First-principles data

According to HSE06, Mo$_{3}$Sc$_{2}$O$_{12}$ (space group P2/c, No. 13) has a calculated minimum direct energy gap of 4.10 eV and a calculated SOC-corrected band gap of 4.08 eV.

According to r2SCAN, PdRe$_{3}$Ti$_{4}$ (space group P4/mmm, No. 123) has an average volume per atom of 15.0 Å3/atom.

Measurements on PtGe (Pnma) find a volume of 16.14 Å³/atom (diffraction). According to r2SCAN, PtGe (space group C222$_{1}$, No. 20) has an average volume per atom of 17.1 Å3/atom.

According to r2SCAN, the (110) surface of Ba8Sr7Pb(O2)16 (space group P1) has a γ$_{surf}$ of 0.37 J/m2.

According to r2SCAN, Re$_{2}$Nb$_{3}$Sb$_{2}$ (space group I4/mmm, No. 139) has an average volume per atom of 20.5 Å3/atom.

According to r2SCAN, the (110) surface of ZnTaSbO6 (space group P42nm) has an ionization potential of 7.50 eV.

At the r2SCAN level, a (001)-oriented surface of Bi$_{15}$Ni$_{26}$S$_{16}$ (space group P1, No. 1) shows a non-dissociative H$_{2}$ adsorption energy with the r2SCAN functional of -0.58 eV.

At the r2SCAN level, a (221)-oriented surface of NiMg$_{2}$Li (space group Fm-3m, No. 225) (no spin) shows a γ$_{surf}$ of 1.03 J/m2.

At the r2SCAN level, the (001) surface of Hf3ZrO8 (space group P1) shows a γ$_{surf}$ of 1.65 J/m2.

According to r2SCAN, Ti$_{24}$Ge$_{5}$N$_{21}$ (space group P-3m1, No. 164) has a crystal density of 5.61 g/cm3, an E$_{compound}$ − E$_{competing}$ phases of 27 meV atom⁻¹, an E$_{coh}$ of 6.34 eV/atom and a Fermi-level density of states of 0.43 per eV per atom.

At the revTPSS level, AuTi$_{2}$N (space group Cmcm, No. 63) shows a ΔH$_{f}$ of -1.20 eV/atom.

According to r²SCAN+U, the (110) surface of CoO2 (space group I41/amd) (on: cation) (remark: with the H2O and NH3 split) has an E$_{ads}$(H$_{2}$O) − E$_{ads}$(NH$_{3}$) on a metal or metalloid ion of 0.05 eV.

According to r2SCAN, a (100)-oriented surface of Fe$_{4}$ZrSc (space group F-43m, No. 216) has a γ$_{surf}$ of 2.34 J/m2.

At the rev-vdW-DF2 level, HAsO$_{3}$ (space group C2/c, No. 15) shows a net spin moment of 0.00 μB/atom.

According to r2SCAN, Hf$_{2}$Na$_{2}$As$_{2}$O (space group I4/mmm, No. 139) has a K$_{0}$ of 69 GPa.

According to r2SCAN, Pd$_{6}$PaNa (space group P4/mmm, No. 123) has a ΔH$_{f}$ of -0.58 eV/atom.

According to r2SCAN, Os$_{3}$Ti$_{2}$Ge (space group P-3m1, No. 164) has an average volume per atom of 14.3 Å3/atom.

According to r2SCAN, GaIr$_{2}$ (space group P4/mmm, No. 123) has a crystal density of 17.86 g/cm3, an E$_{compound}$ − E$_{competing}$ phases of 96 meV atom⁻¹, an E$_{coh}$ of 5.89 eV/atom and a Fermi-level density of states of 0.65 per eV per atom.

According to r2SCAN, a (210)-oriented surface of Ru$_{2}$LaSrO$_{6}$ (space group Pmn2$_{1}$, No. 31) has a workfunction of 3.78 eV.

At the learned potential, on a structure that it relaxed and DFT didn't level, the (111) surface of Nb2RuPt (space group P4/mmm) shows an adsorption energy of CO predicted by a machine-learned interatomic potential on its own optimized structure, with no DFT optimization of -1.82 eV.

At the r2SCAN level, MoPd (space group P-3m1) shows a crystal density of 11.05 g/cm3, an E$_{compound}$ − E$_{competing}$ phases of 134 meV atom⁻¹, an E$_{coh}$ of 4.79 eV/atom and a Fermi-level density of states of 0.90 per eV per atom.

According to PBEsol, AgCu$_{5}$Ba$_{4}$ (space group Amm2, No. 38) has an average volume per atom of 27.3 Å3/atom.

According to PBEsol, Ti3WC4 (space group P63/mmc) has a K$_{0}$ of 302 GPa.

At the r2SCAN level, Ac$_{2}$PS (space group R-3m, No. 166) shows an average volume per atom of 29.9 Å3/atom.